Crystal, Symmetry, System, Functional, Remark, Result, experiment
rutile RuO2, -, -, r2SCAN, -, a-axis length 4.479 angstrom; c 3.107 angstrom; theoretical density 7.088 g/cc; nearest-neighbor distance averaged over all atoms 1.934 angstrom; shortest bond length from O to its first coordination sphere 1.934 angstrom; longest O–X distance (X = first-shell neighbor) 1.984 angstrom, "a = 4.51, c = 3.11 Å (tetragonal), density 6.97 g/cm³ (tetragonal, relative density)"
SnAu2Sb, "Pm, #6", -, SevenNet-0 (machine-learned potential), -, formation energy -0.11 eV/atom, -
CdZnSe2, "Pmc21, #26", -, PET-OMAD-S (machine-learned potential), without LO-TO splitting, maximum zone-center phonon frequency (no LO-TO splitting) 215 cm⁻¹, -
NaTlSeS2, "Cc, #9", -, TASK, -, mh* (harmonic average over directions) 1.415 mₑ, -
Ba3SrO3, R3m, -, MACE-MPA-0+D3(BJ) (machine-learned potential), -, bulk modulus 27 GPa, -
AgHg2InS4, "I-42m, #121", -, M06, -, calculated E_gap 1.50 eV, -
Cu2In2S3Te, "C2, #5", shear strain of +3.6% between the [100] and [010] directions, mTASK, -, "calculated direct gap Eg,dir 0.854 eV", -
AlBAsSb, "R3m, #160", pressurized to 8 GPa, rev-vdW-DF2, -, N(E) within ~0.2 eV of EF 0.302 states/eV per atom; mean Fermi velocity ⟨vF⟩ 9.667 10⁵ m/s, -
B4 MgSe, -, +2.25% [1-100] uniaxial strain, PBEsol on HSE06 bands + spin-orbit coupling, -, "300 K electron mobility averaged over x, y and z 287.7 cm² V⁻¹ s⁻¹; μe along the stress axis at 300 K 303.9 cm² V⁻¹ s⁻¹; μn (⊥ stress, avg., 300 K) 279.6 cm² V⁻¹ s⁻¹; μh (300 K, directional average) 23.35 cm² V⁻¹ s⁻¹; μh along the stress axis at 300 K 11.54 cm² V⁻¹ s⁻¹; mean hole mobility transverse to the applied stress at 300 K 29.25 cm² V⁻¹ s⁻¹", -
IrAl5, "Pmmm, #47", -, PBEsol, -, minimum optical phonon frequency ω_min at the Γ point (imaginary modes negative) 110.5 cm⁻¹, -
In4BiSb3, "I4mm, #107", -, v2-sregTM, -, calculated E_gap 0.00 eV, -
RbI, "P63/mmc, #194", -, PET-OMAD-S (machine-learned potential), -, average volume per atom 48.4 Å³ per atom, RbI (Fm-3m): volume 49.47 Å³/atom (diffraction)
hcp Co, P63/mmc, -, PBEsol+DMFT, -, maximum long-time d-shell magnetic moment in the paramagnetic phase 0.639 μ_B; largest instantaneous d-electron local moment 1.583 μ_B; QP mass enhancement 2.009, -
Au3Al, "R-3m, #166", -, MACE-MPA-0 (machine-learned potential), -, formation energy -0.18 eV/atom, -
HfV2Rh9, "P-3m1, #164", -0.8% (0001) biaxial strain, r2SCAN, without LO-TO splitting, maximum zone-center phonon frequency (no LO-TO splitting) 276 cm⁻¹, -
In4Ga3AlAs8, "P-4m2, #115", -, AK13, -, mh* (harmonic average over directions) 0.169 mₑ, -